Simulation summary

DFT-r2SCAN gives hexagonal La2O3 a mass per unit volume of 6.606 g/cm3, a mean nearest-neighbour (NN) spacing of 2.435 Å, a lattice parameter a of 3.931 Å, a cell length c of 6.120 Å and a shortest La nearest-neighbor distance of 2.363 Å. As measured, it has a density of 6.51 g/cm³ (approximate) and a = 3.937, c = 6.13 Å (hexagonal). AM05 predicts that Ru3Si2 (space group P-6m2) has a mean atomic volume of 15 Å^3/atom. DFT-r2SCAN predicts that cubic BN has a calculated minimum direct band gap of 9.568 eV. In experiments on BN (hexagonal (layered), P63/mmc), the smallest direct gap is 6.42 eV (film, 300 K, photocurrent excitation spectroscopy). DFT-PBE predicts that Cs2PtBr6 (space group Fm-3m) has a min. optical phonon freq. at Γ (imag. as negative) of 31.28 cm⁻¹, a mean electronic dielectric constant ε_∞ of 3.497, a long-wavelength index of refraction (isotropic average) of 1.870 and a n_e − n_o of 0.000. In the lab, it shows a refractive index of 1.972 (powder, at 589 nm, grain immersion in white light). PBE+D3(BJ) predicts that LiVNBr (space group P-6m2) (at 4 GPa) has a mean atomic volume of 12 Å^3/atom. SevenNet-l3i5 (machine-learned potential) predicts that In4SbP3 (space group P-43m) has a VRH shear modulus G of 26.45 GPa, a Hill Young's modulus E_H of 66.84 GPa, a stiffness matrix element C11 of 74.83 GPa, a stiffness matrix element C12 of 33.32 GPa, a stiffness matrix element C44 of 31.10 GPa and an isotropic Poisson ratio (VRH) of 0.264. DFT-PBE gives Sn3Ge7 (space group R3m) (+1.5% biaxial strain parallel to (0001)) a density of electronic states g(E) within roughly 0.2 eV on either side of the Fermi level of 0.122 states/eV per atom, a strain energy E_s of 3.814 meV per atom and a half-trace of the in-plane stress tensor (compression negative) of 1.500 GPa. MACE-MPA-0 (machine-learned potential) gives ScCa2TaO6 (space group Pmm2) a min. optical phonon freq. at Γ (imag. as negative) of 67.00 cm⁻¹. DFT-PBEsol predicts that HfSi2O6 (space group C222) has a mean atomic volume of 17 Å^3/atom. DFT-PBEsol predicts that CuPt-ordered InGaSb2 (space group R3m) (+2% biaxial strain in the (11-20) plane, other dimensions held) has a calculated electronic band gap of 0.0 eV. Experiment gives unstrained Ga0.5In0.5Sb (alloy, F-43m) a band gap of 0.43 eV. SevenNet-0 (machine-learned potential) gives InAlSe3 (space group P6_3/mmc) a mean atomic volume of 25 Å^3/atom. optB88-vdW predicts that LaSc (space group P4/mmm) (-1% biaxial strain in the (001) plane) has a density of electronic states g(E) within roughly 0.2 eV on either side of the Fermi level of 1.144 states/eV per atom, a mean Fermi velocity ⟨v_F⟩ of 3.783 10⁵ m/s, a strain energy E_s of 0.583 meV per atom and a half-trace of the in-plane stress tensor (compression negative) of -0.371 GPa. DFT-PBE predicts that SnZr2SiO8 (space group Cmm2) has a hole eff. mass (directional harmonic avg.) of 2.083 m₀. DFT-PBEsol gives vacancy-ordered double perovskite Cs2SnCl6 (+1% biaxial strain parallel to (001)) a min. optical phonon freq. at Γ (imag. as negative) of 48.32 cm⁻¹. DFT-HSE06 predicts that TiGeO4 (space group Pmmm) (ε_[100] = -2%, uniaxial) has a calculated electronic band gap of 3.1 eV. optB86b-vdW gives AlCu (space group Pm-3m) (at 2 GPa) a mean atomic volume of 13 Å^3/atom. As measured, AlCu (C2/m) at ambient pressure has a volume of 14.03 Å³/atom (diffraction). rSCAN gives CsYO2 (space group P4mm) a calculated minimum direct band gap of 0.736 eV. GFN1-xTB (tight binding) predicts that zinc-blende GaAs (space group F-43m) (+1.6% uniaxial strain along [110]) (remark: without LO-TO splitting) has a highest-frequency Γ mode without LO–TO splitting of 213 cm⁻¹. In the lab, unstrained GaAs (F-43m) shows a highest zone-centre phonon of 267.5 cm⁻¹ (zone-centre TO phonon). HSE06@PBE predicts that Ge4SSe3 (space group Pm) has a calculated minimum direct band gap of 1.593 eV. PET-OMat-S (machine-learned potential) gives HfCoNiSi2 (space group I-4m2) (+2.4% biaxial strain parallel to (110)) a mean atomic volume of 14 Å^3/atom. DFT-r2SCAN gives Cs4As3Cl3 (space group Cm) (-1% biaxial strain parallel to (001)) a longest Cl–X distance (X = first-shell neighbor) of 3.603 Å. PBE+D3 gives γ-GaSe (space group R3m) (-1% biaxial strain in the (0001) plane) an effective mass of electrons of 0.12 m₀. In experiments on unstrained GaSe (phase not stated), the electron mass is 0.3 m_e (along c, direct-gap conduction band minimum). GW (G0W0 from PBE) predicts that HfGeO4 (space group P-4m2) (keeping the HfTiO4 lattice) has a calculated electronic band gap of 1.8 eV. DFT-PBEsol gives wurtzite SiGe (space group P63mc) a lattice parameter a of 3.913 Å, a cell length c of 6.463 Å, a mass per unit volume of 3.903 g/cm3, a mean nearest-neighbour (NN) spacing of 2.401 Å, a minimum first-shell distance around Si of 2.401 Å and a longest Si–X distance (X = first-shell neighbor) of 2.418 Å. DFT-PBE gives CdSnSi2O7 (space group C2) a lattice parameter a of 6.849 Å, a lattice parameter b of 8.627 Å, a cell length c of 4.711 Å, a mass per unit volume of 4.882 g/cm3, a mean nearest-neighbour (NN) spacing of 1.731 Å and a lattice angle β of the conventional cell of 102.6 deg. DFT-r2SCAN gives CsBaI3 (space group Pnma) (-2.25% uniaxial strain along [001]) an effective mass of electrons of 0.97 m₀. DFT-PBE gives tetragonal perovskite PbTiO3 (-1% biaxial strain parallel to (001)) a static k value of 31. Experiment gives unstrained PbTiO3 (P4mm) a static permittivity of 200 (ceramic, approximate). PBE+D3(BJ) gives cuprite Cu2O (ε_[001] = +0.75%, uniaxial) (remark: without LO-TO splitting) a highest-frequency Γ mode without LO–TO splitting of 646 cm⁻¹. In the lab, unstrained Cu2O (cuprite, Pn-3m) shows a highest zone-centre phonon of 605 cm⁻¹ (single crystal, infrared reflectance with Kramers-Kronig transformation). DFT-PBEsol predicts that In2SnSiO7 (space group Cm) (remark: doubtful) has a hole eff. mass (directional harmonic avg.) of 2.027 m₀. rev-vdW-DF2 predicts that SnCdTe2 (space group P-6m2) (at a pressure of 6 GPa) has a mean atomic volume of 28 Å^3/atom. DFT-PBEsol gives In2AlAs3 (space group Pm) (ε_[100] = -2.4%, uniaxial) a strain energy E_s of 3.836 meV per atom and a tension-positive uniaxial stress of -1.917 GPa. PET-OMat-S (machine-learned potential) predicts that CdMg3SeTe3 (space group P4/mmm) has a stiffness matrix element C44 of 28.12 GPa.